First-principles data

crystal  symmetry  case  theory  remark  result  experimental value
magnesite (magnesium carbonate)  R-3c  +3.6% [11-20] uniaxial strain  DFT (PBE)  without LO-TO splitting  top zone-centre optical mode 1409 cm-1  unstrained MgCO3 (R-3c): highest zone-centre phonon = 1446 cm⁻¹ (single crystal, Raman)
TiIn3O6  R3  -  DFT (PBE)  -  computed band gap E_g 0.00 eV  -
SrHfCu10  P6/mmm  (10-10) plane strained biaxially by +1.5%  DFT (PBEsol)  -  E(ε) − E(0) 3.008 meV atom⁻¹  -
RbZn4As3  P4/mmm  (001) plane strained biaxially by -1.5%  PBE0  -  computed direct gap E_g,dir 1.463 eV  unstrained RbZn4As3 (P4/mmm): band gap = 0.58 eV (polycrystal, Arrhenius fit of intrinsic resistivity above 595 K)